Compound	Space group	Case	Functional	Remark	Result	measured
MgZnO2	#115	neutral vacant magnesium site, 32-site supercell	PBE	-	calculated widest DOS gap near the Fermi level E_F 1.846 eV; calculated gap between the highest occupied and lowest unoccupied levels 0.000 eV	Mg0.5Zn0.5O (alloy): band gap = 4.5 eV (film, metastable solid solution)
CoCuTe4(001) surface	#14	6.3 Å slab	MACE-MPA-0 (machine-learned potential)	-	surface energy σ 0.23 J/m²	-
SiSSe	P3m1	sheet, 2 layers	r2SCAN+D3(BJ)	doubtful	IP 6.17 eV	-
PtPdSi2(100) surface	#31	3.6 Å slab	PET-MAD-S 1.6 (machine-learned potential)	-	surface energy σ 1.29 J/m²	-
Sn4Si3GeO16	#25	-	MACE-MPA-0+D3(BJ) (machine-learned potential)	-	maximum phonon frequency at Γ (simulation cell) 848.6 cm⁻¹	-
Li2MgZrO4(100) surface	#119	10.5 Å slab	rigid-ion Morse (force field)	-	surface energy σ 1.35 J/m²	-
In5GaAs6	Cm	-	PBEsol+D3(BJ)	doubtful: it includes the strain energy of another functional's geometry	formation enthalpy -0.14 eV per atom	-
Li2TaNbO6	#148	-	HSE06@PBE	-	calculated energy gap 4.83 eV	-
CSi3	P3m1	-	LDA	doubtful: it includes the strain energy of another functional's geometry	formation enthalpy 0.29 eV per atom	-
Sr2Pb3(100) surface	#127	16.9 Å slab	optB88-vdW	-	workfunction 3.26 eV	-
monoclinic cobalt monogermanide(100) surface	-	17.1 Å slab	PBEsol	-	surface energy σ 2.02 J/m²	-
CoCu4	#12	-	PET-OMat-S (machine-learned potential)	-	lowest optical phonon frequency at Γ (imaginary shown as negative) 133.5 cm⁻¹	-
Pb2SSe	P2/m	(110) surface, 11.0 Å film	LDA	-	IP 4.85 eV	-
cubic palladium diselenide(100) surface	-	6.2 Å slab	PBE	-	DOS within ~0.2 eV of E_F 0.245 states/eV per atom	-
WTiCAl	R3m	neutral C vacancy, 28-atom cell, from the pure elements	r2SCAN+SOC	doubtful: it includes the strain energy of another functional's geometry	energy of formation 2.20 eV	-
Mg5Zn2O7	#166	lithium replacing magnesium (site 2 of 3), 6.67% Li-doped	PBEsol	doubtful: the moment doesn't fit the electron count, so bands are partly filled on this k-mesh	net spin magnetization integrated over the cell 0.836 Bohr magnetons; maximum site-projected spin moment 0.116 Bohr magnetons	-
W3Ge2Si4(010) surface	#12	9.2 Å slab	PW91	-	workfunction 4.32 eV	-
cubic gallium nitride(110) surface	-	8.0 Å slab	PBE0@PBE	-	electron affinity χ 3.58 eV	GaN (P63mc): electron affinity = 4.06 eV (approximate)
LaYRe4Si2C2	#38	-	PBE	doubtful: the cell and its end members may not have kept one structure	enthalpy of mixing ΔH_mix from the Cmcm end members YRe2SiC and LaRe2SiC 0.330 meV per atom	-
Ba10InAl10Bi	Pmm2	Y substituting for Ba (next to 6 Al, 7 Ba, 2 Bi and 1 In), 5% Y	r²SCAN	-	DOS within ~0.4 eV of E_F 0.462 states/eV per atom	-
L12 Fe3Pt(111) surface	#221	6.4 Å slab	PBE	-	calculated energy gap 0.00 eV	-
LuCuNI(11-20) surface	#156	7.4 Å slab	PBE+D3(BJ)	-	electron affinity χ 2.41 eV	-
cubic Laves phase HfZn2	-	zirconium replacing hafnium, 1/8 substitution	vdW-DF-cx	doubtful: it includes the strain energy of another functional's geometry	ΔE_sub -0.19 eV	-
cadmium telluride	-	-	PBEsol+D3	-	V/N 33.7 Å³/atom	volume = 34.01 Å³/atom (diffraction)